Compound; Space group; System; Theory; Result; experiment
Hg2ZnSe2Te; Immm; -; PET-OMat-S (machine-learned potential); average volume per atom 24.3 Å³/atom; -
InGaP2; P3m1; +1.6% biaxial strain in the (0001) plane, other dimensions held; MACE-MPA-0 (machine-learned potential); "strain-induced change in total energy 6.002 meV atom⁻¹; mean in-plane normal stress in the tension-positive convention 2.429 GPa"; -
Mg-Cu compound Mg2Cu5; I4/mmm; under biaxial strain of -1.5% in the (001) plane; DFT-PBE; average volume per atom 13.9 Å³/atom; -
vanadium oxide VO; I4/mmm; -; LAK; average volume per atom 10.5 Å³/atom; VO (Fm-3m): volume 8.57 Å³/atom (diffraction)